Computed values

Calculations on CdZn5STe3Se2 in Cm with DFT (PBEsol) yield a mean atomic volume of 25.3 A^3/atom. With DFT (PBEsol), we obtain for Zn3STe2 in P-3m1 a mean atomic volume of 20.3 A^3/atom. Calculations on FeNbHf in Imma with HISS yield a mean atomic volume of 16.5 A^3/atom. With HSE06+D3(BJ), we obtain for Sc3VO4Br4 in Fmm2 (at 1.5 GPa) a mean atomic volume of 18.4 A^3/atom. With hybrid DFT (HSE06), we obtain for Ba<sub>2</sub>KPO in P4/mmm a mean atomic volume of 28.0 A^3/atom. With DFT (PBEsol), we obtain for ZnMnGe in P4/nmm (remark: not the ground state) a mean atomic volume of 14.1 A^3/atom. With rigid-ion Morse (force field), we obtain for Ruddlesden-Popper Ba2ZrO4 in I4/mmm a mean atomic volume of 17.0 A^3/atom. Experimentally, it has a volume of 17.16 Å³/atom (diffraction). With DFT (r2SCAN), we obtain for Pb<sub>2</sub>Hf in P2<sub>1</sub>/m a mean atomic volume of 25.0 A^3/atom. With r2SCAN0+SOC, we obtain for orthorhombic K2ZnSe2 in Ibam a mean atomic volume of 29.3 A^3/atom. Calculations on CaPbSe2 in Cmmm with DFT (r2SCAN) yield a mean atomic volume of 28.0 A^3/atom. With optB88-vdW, we obtain for Mo<sub>2</sub>HfTaP<sub>4</sub> in Amm2 a mean atomic volume of 15.9 A^3/atom. Calculations on Ga<sub>7</sub>N<sub>5</sub>As<sub>2</sub> in R3m with hybrid DFT (HSE06) yield a mean atomic volume of 14.8 A^3/atom. Calculations on Ni<sub>2</sub>ZrP<sub>2</sub> in I4/mmm with r2SCAN+rVV10 yield a mean atomic volume of 12.8 A^3/atom. With DFT (r2SCAN), we obtain for Lu<sub>2</sub>O<sub>2</sub>Te in P-3m1 ((10-10) biaxial strain, ε = -0.5%) a mean atomic volume of 17.7 A^3/atom. With r2SCAN+rVV10, we obtain for MoSe<sub>2</sub> (molybdenum(IV) selenide) in P-6m2 a mean atomic volume of 22.6 A^3/atom. With PBEsol+D4, we obtain for Li<sub>4</sub>Cs<sub>2</sub>PSb in Pmm2 a mean atomic volume of 26.9 A^3/atom. With LAK, we obtain for Sc<sub>2</sub>Se<sub>2</sub>Te in Immm a mean atomic volume of 28.3 A^3/atom. Calculations on ZnS (zinc monosulfide) in P6<sub>3</sub>mc (under uniaxial strain of -0.5% in the [1-100] direction) with PET-OMAD-S (machine-learned potential) yield a mean atomic volume of 19.2 A^3/atom. In the lab, unstrained ZnS (16-layer polytype, P63mc) shows a volume of 19.78 Å³/atom (diffraction). Calculations on AgZnPd<sub>6</sub>Fe<sub>4</sub> in I4/mmm with DFT (r2SCAN) yield a mean atomic volume of 14.2 A^3/atom. With rVV10, we obtain for VMoNbS6 in Cm a mean atomic volume of 18.6 A^3/atom. Calculations on H<sub>5</sub>NI<sub>2</sub> in Imm2 with DFT-LDA yield a mean atomic volume of 17.6 A^3/atom. Calculations on MgHg<sub>2</sub>CdTe<sub>4</sub> in I-4 with DFT (r2SCAN) yield a mean atomic volume of 35.0 A^3/atom. Calculations on KBiTe2 in R3m (at 3 GPa) with MACE-MPA-0 (machine-learned potential) yield a mean atomic volume of 34.5 A^3/atom. With hybrid DFT (HSE06), we obtain for TiSiC2 in P3m1 a mean atomic volume of 11.5 A^3/atom.